As measured, CaSi2 (6-layer polytype, R-3m) has a formation enthalpy of -113.4 kJ/mol (powder, 298 K, Knudsen effusion mass spectrometry and microbalance). We ran PBEsol+D3(BJ) on 3R-calcium disilicide (started as R-3m (form 1)) and found that its formation energy is -0.46 eV/atom. We ran PBEsol on Sc2GaP3 in P-6m2, hexagonal and found that its formation energy is -0.87 eV/atom. Measurements on FePt (P4/mmm) find a formation enthalpy of -46 kJ/mol (high-temperature direct synthesis calorimetry). We ran PBEsol on FePt (iron platinum) in R-3m, rhombohedral and found that its formation energy is -0.10 eV/atom. When Cr3SiP in P-421m, tetragonal is calculated with PBEsol, the formation energy is 0.05 eV/atom. We ran PBE on CsAgO in I4/mmm, tetragonal (started as I-4m2) and found that its formation energy is -0.75 eV/atom. When MgGaTe2I in P2/m, monoclinic is calculated with PET-OMAD-S (machine-learned potential), the formation energy is -0.38 eV/atom. We ran SevenNet-0 (machine-learned potential) on Cs4HFBr2 in Cmmm, orthorhombic and found that its formation energy is -1.57 eV/atom. We ran PBE on MgZn3S4 in Cm, monoclinic and found that its formation energy is -0.95 eV/atom. When TaNbBi2 in C2, monoclinic is calculated with AM05 (remark: doubtful: it includes the strain energy of another functional's geometry), the formation energy is 0.40 eV/atom. When PbSiGe2 in P3m1, trigonal is calculated with PBEsol (remark: doubtful: it includes the strain energy of another functional's geometry), the formation energy is 0.27 eV/atom. We ran MACE-MPA-0 (machine-learned potential) on Zr4S5Se3 in Cm, monoclinic and found that its formation energy is -1.43 eV/atom. We ran PBEsol on Pt6GeSi2 in P-62m, hexagonal and found that its formation energy is -0.56 eV/atom.